Computed values

HSE06 predicts that the (100) facet of Ca-Ni-Ga compound CaNi2Ga2 (P4/nmm) (4.1 Å thick film) (remark: doubtful) has a mean density of states in a window of roughly ±0.2 eV centred on EF of 0.291 states/eV per atom. r2SCAN gives a (11-20) film of titanium gallium nitride Ti2GaN (~9 Å thick, indexed on the ordered crystal's axes, outermost Ti replaced by Fe) (remark: doubtful) an E_vac − EF of 4.33 eV. HSE06 predicts that a (101) film of WSi (about 11 Å thick, with Ge for the outermost Si) has a mean density of states in a window of roughly ±0.2 eV centred on EF of 0.230 states/eV per atom. r2SCAN gives the (001) facet of Ni-In compound Ni3In4 (C2/m) (14.7 Å thick film) a mean density of states in a window of roughly ±0.2 eV centred on EF of 0.550 states/eV per atom. MACE-MPA-0 (machine-learned potential) predicts that ordered GaP0.8As0.2 (I-4m2) has a K0 of 79 GPa. r2SCAN predicts that a neutral Ag monovacancy (site 3 of 3) in Pd-Ag compound Pd2Ag5 (C2/m) (supercell size: 28 atoms, chemical potential limit: Ag-rich) has a defect formation energy of 1.11 eV. HSE06 gives the (010) surface of In4GaTe5 (Immm) (9.2 Å film) a theoretical energy gap of 0.00 eV. PET-OMat-S (machine-learned potential) gives the (110) facet of ordered LaIn0.5Ga0.5 (Fm-3m) (10.8 Å thick film) a surface energy γ of 0.69 J/m^2. HSE06 gives the (110) facet of Mg-Cu compound MgCu5 (C2/m) (10.0 Å thick film) a theoretical energy gap of 0.00 eV. HSE06 predicts that the (10-10) surface of CrRh5 (P-62m) (16.0 Å film) has an E_vac − EF of 4.30 eV. vdW-DF3-opt2 predicts that Si substituting for Se in 2H-WSe2 (P63/mmc) (1 in 16) has a theoretical largest gap near EF of 0.246 eV and a theoretical HOMO-LUMO gap of 0.246 eV. As measured, undoped WSe2 (2H, P63/mmc) has a band gap of 1.2 eV. r2SCAN predicts that a substitutional Zn impurity at the Cu site in InCuSiTe4 (I-4) (site fraction 1/5) has a lattice parameter along the a axis of 6.307 Å, a c-axis lattice parameter of 11.34 Å, a mean dopant–neighbour distance over the 4 closest atoms of 2.663 Å and a lattice volume change on a per-atom basis of 1.811 %. HISS predicts that the (100) facet of scandium aluminum germanide ScAlGe (P4/nmm) (15.4 Å thick film) (remark: doubtful: it includes the strain energy of another functional's geometry) has a surface energy γ of 1.22 J/m^2. PET-OMAD-S (machine-learned potential) gives the (100) facet of lanthanum palladium antimonide LaPdSb2 (P4/nmm) (8.9 Å thick film) a surface energy γ of 0.71 J/m^2. HSE06+D3(BJ) predicts that Au4FBr3 (Cmm2) has a theoretical largest gap near EF of 2.133 eV and a theoretical HOMO-LUMO gap of 2.133 eV. PET-OMAD-S (machine-learned potential) predicts that the (11-20) surface of In2Ga2P3As (P3m1) (4.0 Å film) has a surface energy γ of 0.53 J/m^2. PBEsol gives a neutral H interstitial defect in ordered Zr0.5Ti0.5TaSi4 (Amm2) (36-atom supercell, referenced to the pure elements) (remark: doubtful: it relaxed to a cell whose proportions differ from the given one's by over 8%) a defect formation energy of 1.10 eV. HSE06 gives a neutral S monovacancy (site 8 of 8) in a sheet of ordered Hf0.25Zr0.5Ti0.25S2 (calculated in a cell of 36 atoms) (remark: doubtful) an ionisation energy of 5.87 eV. r2SCAN+rVV10 gives the Ta-W-Co-Ni compound TaWCo3Ni3 (Amm2) a theoretical energy gap of 0.00 eV. PET-OMat-S (machine-learned potential) gives the Pt-Pd-Ag compound Pt5PdAg2 (Fmmm) a V/N of 16.0 A^3/atom. LDA predicts that the tungsten tin fluoride WSnF5 (C2/c) (remark: doubtful: it includes the strain energy of another functional's geometry) has a formation enthalpy of -2.09 eV atom⁻¹. r2SCAN+SOC gives the La-Sc-Al compound LaSc5Al4 (P4/mmm) a mean density of states in a window of roughly ±0.4 eV centred on EF of 0.626 states/eV per atom. DD-RSH-CAM+SOC predicts that the gallium aluminum phosphide Ga4Al3P7 (Imm2) has a theoretical largest gap near EF of 2.243 eV and a theoretical HOMO-LUMO gap of 2.243 eV. vdW-DF-cx gives a substitutional Ag impurity at the Ir site (site 2 of 3) in Ir-Rh-Co compound Ir5Rh4Co (P4/mmm) (x_Ag = 20%) a mean density of states in a window of roughly ±0.4 eV centred on EF of 1.208 states/eV per atom, a near-EF spin polarization of -5.72 %, a net spin magnetic moment per cell of 1.624 μ_B and a largest local spin magnetic moment μ_spin of 1.474 μ_B. r2SCAN gives Ta4Rh5 (I4/mmm) a mean density of states in a window of roughly ±0.2 eV centred on EF of 0.817 states/eV per atom. r2SCAN predicts that BaLa2FeS5 (I4/mcm) has a lattice parameter along the a axis of 8.012 Å and a c-axis lattice parameter of 13.51 Å. LDA predicts that a substitutional Ge impurity at the Ga site in silver cadmium gallium selenide AgCd2GaSe4 (I-42m) (site fraction 1/5) (remark: doubtful: it includes the strain energy of another functional's geometry) has a substitution energy E_sub of 1.47 eV. r2SCAN predicts that a substitutional Sc impurity at the Y site in yttrium lutetium oxide YLuO3 (R-3) (site fraction 1/6) has a lattice parameter along the a axis of 5.670 Å, a c-axis lattice parameter of 14.88 Å, a mean dopant–neighbour distance over the 6 closest atoms of 2.166 Å and a lattice volume change on a per-atom basis of -1.840 %. HSE06 gives a neutral Ca monovacancy (next to 2 Au and 5 Ga) in Ca-Au-Ga compound Ca4AuGa3 (Pmm2) (calculated in a cell of 32 atoms) a mean density of states in a window of roughly ±0.4 eV centred on EF of 0.525 states/eV per atom. HSE06 gives layered LiRhO2 (R-3m) a theoretical largest gap near EF of 3.419 eV and a theoretical HOMO-LUMO gap of 3.419 eV. HSE06+D3(BJ) predicts that Cl substituting for Se (site 7 of 8) in HfZr2TiSe8 (P3m1) (1 in 32) has a theoretical largest gap near EF of 0.446 eV and a theoretical HOMO-LUMO gap of 0.000 eV. r2SCAN predicts that the Pt-Ag-Au-Cu compound Pt3AgAuCu2 (P1) has a V/N of 14.8 A^3/atom.